crystal, space group, theory, volume [Å³ per atom], measured
Ca4BiSb3O14, "C2/m, #12", DFT-r2SCAN, 13.1, -
InCu3O2, "Cmce, #64", DFT-PBEsol, 15.5, -
theta-TaN, -, DFT (LDA), 10.4, volume = 10.78 Å³/atom (diffraction)
Y5NiTe4, "I4/m, #87", DFT-PBEsol, 27.0, -
BeZnS2, "Pna21, #33", DFT-r2SCAN, 16.8, -
In3BiS2SeTe3, "Imm2, #44", DFT-PBEsol, 26.6, -
CdInSbSe, "R3m, #160", DFT-r2SCAN, 32.2, -
PtV2Te6, C2/m, rVV10, 27.0, -
cubic BaF2, "Fm-3m, #225", PBEsol+D3, 19.2, volume = 19.86 Å³/atom (diffraction)
Bi2O2Se, "I4/mmm, #139", HSE03+SOC, 18.5, volume = 18.49 Å³/atom (diffraction)
PdPt2Zn2O8, C2, MACE-MPA-0 (machine-learned potential), 12.0, -
Rb2K4AsBi, Amm2, DFT-PBEsol, 42.8, -
HfNiGe2, Pmn21, DFT-r2SCAN, 16.0, -
Ti2OsRu3Si2, "Pn-3m, #224", DFT-r2SCAN, 13.4, -
LaAgOSe, "P4/nmm, #129", vdW-DF2, 22.2, -
Nb2Mo5W, "Immm, #71", MACE-MPA-0 (machine-learned potential), 16.3, -